First-principles data

Task: estimate the PET-OMat-S (machine-learned potential) result for tetragonal Mn2Co2N (space group P4/mmm, no. 123).
Answer: cell volume per atom 10.7 Å^3/atom

Task: estimate the DFT-PBEsol result for tetragonal CePdGa6 (space group P4/mmm, no. 123) (ε_biax = -2% in the (100) plane).
Answer: cell volume per atom 17.9 Å^3/atom

Task: estimate the MACE-MPA-0 (machine-learned potential) result for monoclinic HZO (HfZrO4) (space group P2_1, no. 4).
Answer: cell volume per atom 11.5 Å^3/atom

Q: What does PET-OMAD-S (machine-learned potential) give for trigonal In2GaP2Sb (space group P3m1, no. 156)?
A: The cell volume per atom is 26.4 Å^3/atom.

Q: What does MACE-MPA-0 (machine-learned potential) give for trigonal Al2InGa3As6 (space group P31m, no. 157) (ε_biax = +0.8% in the (0001) plane)?
A: The cell volume per atom is 24.9 Å^3/atom.

Q: What does DFT-PBE give for monoclinic Ca4CSI2 (space group C2/m, no. 12)?
A: The cell volume per atom is 27.0 Å^3/atom.

Task: estimate the PET-OMat-S (machine-learned potential) result for L12 Pt3Ag (space group Pm-3m) (+1.5% biaxial strain in the (110) plane).
Answer: cell volume per atom 16.2 Å^3/atom
Experiment gives unstrained Pt3Ag (Pm-3m) a volume of 14.83 Å³/atom (diffraction).

Task: estimate the PET-MAD-S 1.6 (machine-learned potential) result for rhombohedral Li2Co3TaO8 (space group R-3m, no. 166).
Answer: cell volume per atom 9.6 Å^3/atom

Task: estimate the PET-OMat-S (machine-learned potential) result for hexagonal Ag6CSe (space group P-6m2, no. 187) (at a pressure of 12 GPa).
Answer: cell volume per atom 16.1 Å^3/atom

Q: What does PBE+D3(BJ) give for monoclinic ZrMoS4 (space group Cm, no. 8)?
A: The cell volume per atom is 18.8 Å^3/atom.

Task: estimate the GFN1-xTB (tight binding) result for trigonal Ga4N3Sb (space group P3m1, no. 156) (at a pressure of 2 GPa).
Answer: cell volume per atom 15.1 Å^3/atom

Q: What does DFT (r2SCAN) give for titanium mononitride (TiN)?
A: The cell volume per atom is 9.5 Å^3/atom.
In experiments on it, the volume is 9.49 Å³/atom (diffraction).

Q: What does PET-OMat-S (machine-learned potential) give for trigonal SnSiGe2 (space group P31m, no. 157) (ε_biax = +1.5% in the (0001) plane)?
A: The cell volume per atom is 26.6 Å^3/atom.

Q: What does DFT-PBE give for tetragonal NaMn2InTe4 (space group I-42m, no. 121)?
A: The cell volume per atom is 34.7 Å^3/atom.

Q: What does GFN1-xTB (tight binding) give for orthorhombic SnPbSi2Ge4 (space group Fmm2, no. 42) (ε_biax = -4.5% in the (001) plane)?
A: The cell volume per atom is 25.5 Å^3/atom.

Q: What does DFT-PBE give for hexagonal Ag2CuSn (space group P-6m2, no. 187)?
A: The cell volume per atom is 18.9 Å^3/atom.